Calculated properties

At the r2SCAN meta-GGA level, zinc-blende tungsten mononitride (pressure: 8 GPa) shows a DOS near EF (about ±0.2 eV) of 0.857 states/eV per atom and a Fermi velocity averaged over the Fermi surface of 5.128 10⁵ m/s.
At the DFT (PBEsol) level, trigonal Ti2NbCN2 in P-3m1, No. 164 (-4.5% isotropic strain within the (0001) plane) shows a cell length a of 2.889 Å, a unit cell dimension c of 7.800 Å, a mass density of 6.734 g/cm³, a nearest-neighbor distance averaged over all atoms of 2.100 Å, a shortest C–X distance (X in the first shell) of 2.086 Å and a longest C bond length in the first coordination shell of 2.086 Å.
According to optB88-vdW, rhombohedral AlCu in R-3m, No. 166 (-1% isotropic strain within the (0001) plane) has an atomic volume of 14 Å3/atom. In experiments on unstrained AlCu (C2/m), the volume is 14.03 Å³/atom (diffraction).
At the PET-OMat-S (machine-learned potential) level, trigonal ordered In0.5Ga0.5N in P3m1, No. 156 shows an atomic volume of 14 Å3/atom.
At the MACE-MPA-0 (machine-learned potential) level, tetragonal YPdAlO4 in I4mm, No. 107 shows an elastic constant C11 of 285.6 GPa, an elastic constant C12 of 137.0 GPa, an elastic constant C13 of 8.15 GPa, an elastic constant C33 of 22.58 GPa and an elastic constant C44 of -5.05 GPa.
According to PBE+U, monoclinic Sr2GdAs6 in P21/c, No. 14 has a magnetic moment of 0.8 μ_B/atom.
According to r2SCAN meta-GGA, cubic Tl2LiSbI6 in Fm-3m, No. 225 (same cell size and shape as Cs2LiSbI6) has a mh* (harmonic average over directions) of 1.313 m_0.
At the DFT (PBEsol) level, rhombohedral ordered Ge0.75Si0.25O2 in R-3, No. 148 (uniaxial strain ε = +1.6% along [1-100]) shows a CBM effective mass of 0.20 m_0.
According to DFT (PBE), orthorhombic Hf2NbCN2 in Immm, No. 71 (remark: doubtful: it includes the strain energy of another functional's geometry) has a formation enthalpy of -1.3 eV/atom.
According to r2SCAN meta-GGA, monoclinic ordered AlP0.5As0.5 in Cm, No. 8 has a formation enthalpy of -0.7 eV/atom.
According to DFT-LDA, MnSe in P63/mmc (+1% uniaxial strain along [0001]) has a largest on-site spin moment of 3.683 μB.
At the DFT (PBEsol) level, tetragonal IrCoAl2 in P4/mmm, No. 123 (uniaxial strain ε = -2% along [110]) shows a cell length a of 2.898 Å, a unit cell dimension c of 5.833 Å, a mass density of 10.35 g/cm³, a nearest-neighbor distance averaged over all atoms of 2.470 Å, a shortest Co–X distance (X in the first shell) of 2.443 Å and a longest Co bond length in the first coordination shell of 2.483 Å.
According to revTPSS, tetragonal CoPt3Si4 in I4mm, No. 107 (remark: doubtful: it includes the strain energy of another functional's geometry) has a formation enthalpy of -0.6 eV/atom.
According to PET-OMat-S (machine-learned potential), rhombohedral Mg3Hg5Se2Te6 in R3m, No. 160 (remark: without LO-TO splitting) has a top zone-centre optical mode of 254 cm^-1.
According to DFT (PBE), Sc2InAl3N6 in Amm2 (+1% biaxial strain in the (001) plane) has a strain-induced change in total energy of 1.832 meV per atom and a mean in-plane stress σ∥ (positive = tensile) of 3.148 GPa.
At the r2SCAN meta-GGA level, a two-dimensional (2D) nanosheet of molybdenum(IV) telluride (uniaxially strained in-plane by -1.6%, normal to a shortest lattice vector) shows an IP of 5.0 eV.